* tetragonal BaCa₂NSb (space group P4/mmm): PET-OMat-S+D3(BJ) (machine-learned potential) bulk modulus B0 52 GPa
* trigonal In₃GaP₂As₂ (space group P3m1), neutral V_In defect (next to 4 P), pure-element reservoirs, 32-atom supercell: r2SCAN (remark: doubtful: it includes the strain energy of another functional's geometry) E_form 4.40 eV
* orthorhombic K₂PO₃F (space group Pnma): r2SCAN cell length a 7.546 Å, length of lattice vector b 5.930 Å, c lattice constant 10.06 Å, D_calc 2.599 g/cm3, average distance from each atom to its closest neighbor 1.855 Å, mean K–neighbor distance (7 nearest neighbors) 2.835 Å; vs experiment: a = 7.543, b = 5.953, c = 10.16 Å (Structure determination, on the paper's own axes)
* tetragonal LaNiBN (space group P4/nmm), Zn_Ni defect, 1/8 substitution: PBE cell length a 3.740 Å, c lattice constant 7.582 Å, average of the 4 shortest interatomic distances from the doping site 2.243 Å, atomic volume change ΔΩ/Ω0 1.226 %
* monoclinic Cd₆Hg₂MgZnTe₁₀ (space group Pm): PET-MAD-S 1.6 (machine-learned potential) G_VRH 12.42 GPa, Young's modulus E in the Hill approximation 33.65 GPa, Γ-point frequency of the computational cell's topmost phonon branch 257.5 cm^-1, energy relative to the composition-weighted average of Cd₃HgZnTe₅ and Cd₃HgMgTe₅ in their R3m forms -0.448 meV atom⁻¹
* monoclinic AlGa₃As₄(010) surface (space group Cm), 7.9 Å thick layer: HSE06@PBE theoretical energy gap 2.06 eV; vs experiment: Ga0.75Al0.25As (alloy, F-43m): band gap 1.81 eV (film, 300 K, direct, reflectivity)
* diamond cubic Si(001) surface, 12.2 Å film with H-terminated surfaces: PBEsol IP 4.94 eV
* rhombohedral TaNbCN (space group R3m), Sb_Nb defect, 1/7 substitution: PBEsol (remark: doubtful: it includes the strain energy of another functional's geometry) substitution energy E_sub 6.12 eV